DFT results

When monoclinic Pb3Si3N8 [Pm] is calculated with MACE-MPA-0+D3(BJ) (machine-learned potential), the lowest optical phonon at the zone centre (negative if imaginary) is 34.58 cm⁻¹.

When NaLiMn4S8 [F-43m] (+0.5% biaxial strain in the (110) plane) is calculated with DFT-PBEsol (remark: doubtful), the density of states within about 0.4 eV of the Fermi level is 0.494 states/eV per atom and the spin polarisation near the Fermi level is -84.02 %.

We ran EAM (force field) on Co5Pt2Cu [P3m1] (+1.5% biaxial strain in the (0001) plane) and found that its volume is 12.2 Å³ per atom.

When TiNbSi4 [F222] (-2.4% biaxial strain in the (010) plane) is calculated with PET-OMat-S (machine-learned potential), the energy relative to the unstrained cell is 22.92 meV/atom and the mean in-plane stress, positive in tension is -10.95 GPa.

Experiment gives unstrained Ba2CaOsO6 (Fm-3m) a volume of 14.60 Å³/atom (diffraction). When cubic Ba2CaOsO6 [Fm-3m] (ε_biax = +1.5% in the (111) plane) is calculated with PET-OMat-S (machine-learned potential), the volume is 15.4 Å³ per atom.

We ran WC on orthorhombic CuVTeSe [Pmm2] and found that its density of states within about 0.2 eV of the Fermi level is 0.448 states/eV per atom, its mean Fermi velocity is 2.506 10⁵ m/s, its spin polarisation near the Fermi level is 99.95 % and its largest spin moment on one atom is 1.849 μB.

We ran MACE-MPA-0 (machine-learned potential) on rhombohedral Fe5CuSe6 [R-3] and found that its volume is 16.2 Å³ per atom.

When hexagonal Li3Bi [P6_3/mmc] (uniaxial ε_[11-20] = +2.4%, ε⊥ = 0) is calculated with DFT (LDA), the energy relative to the unstrained cell is 2.387 meV/atom and the uniaxial stress, positive in tension is 1.654 GPa.